Sn₄PN₇ (R3) / DFT (r2SCAN) (remark: doubtful) / formation energy: 0.43 eV/atom
PbSn₃Si (R3m) / SCAN+rVV10 (remark: doubtful: it includes the strain energy of another functional's geometry) / formation energy: 0.17 eV/atom
TiRuRhMg (F-43m) / DFT (LDA) / formation energy: -0.52 eV/atom
In₃Au₂CuPd₃Hf₃ (Imm2) / PET-OMAD-S (machine-learned potential) / formation energy: -0.53 eV/atom
Ga₄As₂BiP (I4̄) / SOGGA / formation energy: -0.16 eV/atom
Mg2Cu3Ge (R-3m) / DFT (r2SCAN) / formation energy: -0.18 eV/atom
ScGeSbTe₄ (R3m) / TM (remark: doubtful: it includes the strain energy of another functional's geometry) / formation energy: -0.50 eV/atom
HgMgGe₂As₃P (P1) / PET-OMAD-S+D3(BJ) (machine-learned potential) / formation energy: -0.07 eV/atom
Al₅Rh₄Ru (P4/mmm) / optB88-vdW (remark: doubtful: it includes the strain energy of another functional's geometry) / formation energy: -0.99 eV/atom
RbGeH₂ (C2) / DFT (LDA) / formation energy: -0.21 eV/atom
NiSc (Cmcm) / DFT (r2SCAN) / formation energy: -0.46 eV/atom [measured: NiSc (Pm-3m): formation enthalpy = -89.3 kJ/mol, or -0.463 eV per atom (give or take 0.024, by direct synthesis calorimetry)]
potassium tellurate (I4/mmm) / DFT (LDA) (remark: doubtful: it includes the strain energy of another functional's geometry) / formation energy: -1.75 eV/atom
Li₆PO₅Cl (F4̄3m) / DFT (PBEsol) / formation energy: -2.25 eV/atom
AgNiY (Cmcm) / DFT (PBEsol) / formation energy: -0.32 eV/atom
defect chalcopyrite zinc indium telluride / DFT (LDA) / formation energy: -0.32 eV/atom
CdLiRbF₆ (P312) / PET-MAD-S 1.6 (machine-learned potential) / formation energy: -2.11 eV/atom
ZnIrCu₂ (P4/mmm) / hybrid DFT (HSE06) / formation energy: -0.10 eV/atom
GaBa₂O₃Cl (P4/nmm) / BEEF-vdW / formation energy: -2.50 eV/atom
Li₆S₂Se (I4/mmm) / PET-OMat-S (machine-learned potential) / formation energy: -1.33 eV/atom
InScCs₂Te₄ (C2) / DFT (PBEsol) / formation energy: -0.93 eV/atom
Al₆CuPdBa₂ (R3̄m) / OFR2 (remark: doubtful: it includes the strain energy of another functional's geometry) / formation energy: -0.38 eV/atom
Se₂O (C2) / rVV10 (remark: doubtful: it relaxed to a cell whose proportions differ from the given one's by over 8%) / formation energy: -0.22 eV/atom
Al4AsSb3 (P-4m2) / PET-MAD-S 1.6 (machine-learned potential) / formation energy: -0.33 eV/atom
ZnV₂N (P6₃/mmc) / WC (remark: doubtful: it includes the strain energy of another functional's geometry) / formation energy: -0.88 eV/atom
Ti3VAl2N2 (P3m1) / hybrid DFT (HSE06) (remark: doubtful: it includes the strain energy of another functional's geometry) / formation energy: -1.16 eV/atom
RuPdCaSi₂ (I4̄m2) / DFT (r2SCAN) / formation energy: -0.82 eV/atom
PtBa₂H₄ (I4/mmm) / DFT (r2SCAN) / formation energy: -0.70 eV/atom
La2PdGe (Amm2) / PET-MAD-S 1.6 (machine-learned potential) / formation energy: -0.91 eV/atom
ZnSrSO₅ (C2/c) / DFT (PBEsol) / formation energy: -1.56 eV/atom
TiNbAs (P4/nmm) / RPA@r2SCAN / formation energy: -0.72 eV/atom
GaAlB2As3P (Pm) / PET-OMat-S (machine-learned potential) / formation energy: -0.06 eV/atom
Ir₇Os (Fm3̄m) / hybrid DFT (HSE06) / formation energy: 0.03 eV/atom